Formula  Space group  Case  Method  Remark  Result  experiment
CuZnAuSiTe4  I-4  -  r2SCAN+rVV10  -  lattice thermal conductivity κa at 300 K from r2SCAN BTE calculations 1.10 W/m·K; phonon thermal conductivity along b at 300 K from r²SCAN Boltzmann transport calculations 1.10 W/m·K; κL along c at 300 K (r2SCAN-BTE) 0.81 W/m·K; Λ50 at 300 K (phonon BTE, r2SCAN) 10.3 nm; direction-averaged phonon thermal conductivity of the isotopically pure crystal at 300 K from the Boltzmann transport equation with r2SCAN 1.02 W/m·K; τ_4ph⁻¹/τ_tot⁻¹ for heat-carrying modes (r2SCAN-BTE, T = 300 K) 21.8 %  -
La2HfO5  Pnma  temperature: 300  DFT-HSE06  -  κph at 300 K along the most thermally conductive direction, from the BTE at the HSE06 level 7.85 W/m·K; mean phonon thermal conductivity κph at 300 K for isotopically pure material (Boltzmann transport, HSE06) 5.11 W/m·K; HSE06-BTE ratio of four-phonon to total scattering for heat-conducting modes at T = 300 K 4.0 %; HSE06 BTE mean free path Λ50 at 50% thermal conductivity accumulation at 300 K 59.8 nm; HSE06 lattice thermal conductivity in the a direction at 300 K from the phonon BTE 3.68 W/m·K; κph,b (300 K, HSE06 BTE) 7.85 W/m·K  -
Ni2B(321) slab  I4/mcm  no spin  DFT-r2SCAN  -  surface energy per unit area 2.55 J/m2  -
Li5CuO3  P3m1  -  r2SCAN+U  -  E_form -1.70 eV per atom  -
CaAuGa(210) slab  Pnma  -  DFT-r2SCAN  -  electron work function 3.30 eV  -
Cs3VTe4  Pnma  -  DFT-HSE06  -  computed minimum direct energy gap 1.73 eV  -
RbTlIn2Se4  P4/nbm  temperature: 300  r2SCAN+rVV10  -  κL along c at 300 K (r2SCAN-BTE) 1.13 W/m·K  -
beta-SnSe  Cmcm  -  HSE06 with spin-orbit coupling  -  computed bandgap energy 0.52 eV  SnSe (phase not stated): band gap 0.9 eV (indirect, bulk)
YGaAlN3  Cc  -  DFT-r2SCAN  without LO-TO splitting  highest phonon wavenumber at q = 0 (without LO–TO splitting) 732 cm⁻¹  -
YBiTe3  R-3m  -  DFT-HSE06  -  computed bandgap energy 1.02 eV  -
Sc2Mg12N3  R-3m  -  DFT-r2SCAN  -  density ρ 2.23 g/cc; energy relative to the most stable decomposition products 23 meV atom⁻¹; E_coh per atom 3.15 eV per atom; total density of states (TDOS) at EF 0.24 per eV per atom  -
GaAl3O6  Ia-3  -  DFT-HSE06  -  computed minimum direct energy gap 6.40 eV; density ρ 4.53 g/cc; energy relative to the most stable decomposition products 56 meV atom⁻¹  GaAl3O6 (alloy, R-3c): band gap 7.88 eV (film, XPS energy-loss onset)
SrLa2O4  I-42d  -  DFT-r2SCAN  -  ε(0) 33.7  -
SrCN2  Pnma  -  r2SCAN+rVV10  -  net spin moment 0.00 μB per atom  -
BaRe2Os2B4  P-4  -  DFT-r2SCAN  -  net spin moment 0.00 μB per atom  -
LiAu2(01-15) slab  R-3m  -  r2SCAN+rVV10  -  electron work function 4.13 eV  -
TaWC2  P-6m2  -  DFT-r2SCAN  -  atomic volume 10.9 Å³/atom  -
Ru2TiSn  Fm-3m  temperature: 300  Boltzmann equation in PET-MAD, on a structure that the potential relaxed and DFT didn't  -  isotropic average of the lattice thermal conductivity κl at 300 K from MLP-based BTE calculations 24.65 W/m·K; lattice contribution to the thermal conductivity at 300 K, maximum over all directions (Boltzmann transport, machine-learnt potential) 24.65 W/m·K; phonon thermal conductivity κph in the direction where it is lowest, from the Boltzmann equation with an ML potential at 300 K 24.65 W/m·K; highest-to-lowest directional ratio of lattice thermal conductivity κl at 300 K obtained by solving the BTE with a machine learning potential (MLP) 1.00; directionally averaged lattice thermal conductivity κL of the isotopically pure crystal at 300 K from the phonon BTE with an ML potential 31.41 W/m·K; average fractional linewidth Γ/ω at T = 300 K from the phonon BTE with an ML potential 0.24 %  -
KAu  Cmcm  -  DFT-r2SCAN  -  E_form -0.35 eV per atom  -
Tl2LaSbS4  C2  -  r2SCAN+rVV10  -  net spin moment 0.00 μB per atom  -
NaF  P63/mmc  -  r2SCANh  -  computed minimum direct energy gap 8.27 eV; density ρ 2.89 g/cc; energy relative to the most stable decomposition products 46 meV atom⁻¹  NaF (Fm-3m): band gap 11.5 eV; NaF (cubic, Fm-3m): density 2.79 g/cm³ (single crystal, 298 K)
DyNiB4  I4/mmm  -  DFT-r2SCAN  4f moments left out  net spin moment 0.00 μB per atom  -
HfZr2N4  Imma  -  DFT-r2SCAN  -  density ρ 7.34 g/cc; energy relative to the most stable decomposition products 34 meV atom⁻¹; E_coh per atom 7.07 eV per atom  -
RuGa2Al(100) slab  P4_2/mnm  -  DFT-r2SCAN  -  surface energy per unit area 1.53 J/m2  -